Formula  Symmetry  Case  Functional  Volume [Å³/atom]  experiment
rhombohedral BaTaF6  R-3  -  r²SCAN  15  -
PbHf2O5  P21/c  -  r²SCAN  14  -
hexagonal NiAu2Tl3Bi3  P-62m  -  GGA-PBEsol  24  -
hexagonal CuAg5  P-62m  -  r²SCAN  16  -
BaSn3  P63/mmc  -  r²SCAN  33  volume 30.93 Å³/atom (120 K, diffraction)
RbTa2N3  P-3m1  -  r²SCAN  13  -
monoclinic Pb3CdS4  C2/m  -  r2SCAN+rVV10  25  -
monoclinic Cs6Pb5InBr18  P2_1  -  r2SCAN+rVV10  39  -
KIn9As8Te2  I-4m2  -  r2SCAN+rVV10  30  -
rhombohedral Sr7BePt8F48  R-3  -  r2SCAN0  15  -
tetragonal Pb2Sn5O14  P4_2/mnm  -  r²SCAN  13  -
rhombohedral Sc2Hf4Ta2C7  R-3m  -  r²SCAN  13  -
orthorhombic InHfF5  Cmcm  -  HSEsol  19  -
rhombohedral Ir2Nb9N8  R3m  -  r²SCAN  12  -
monoclinic K3Er2RhS6  C2/m  -  r²SCAN  23  -
tetragonal Sn3O4  P4_2/mbc  -  r²SCAN  17  -
rhombohedral Rb2GeTe3O12  R-3m  non-spin-polarized  r2SCAN+U  14  -
cubic Ta2Ni21B6  Fm-3m  -  r²SCAN  10  -
trigonal RbNaCa2I6  P-31m  -  r2SCAN+rVV10  45  -
trigonal Li3SiTe3  P-3  -  r2SCAN+rVV10  27  -
orthorhombic FeAlVO4  Imma  -  r2SCAN+rVV10  10  -
monoclinic NaCuTiO3  C2/m  -  r²SCAN  15  -
cubic HfCo15Ga16  Fm-3m  -  r²SCAN  12  -
cubic CaHf3N4  Pm-3m  -  r2SCAN+rVV10  12  -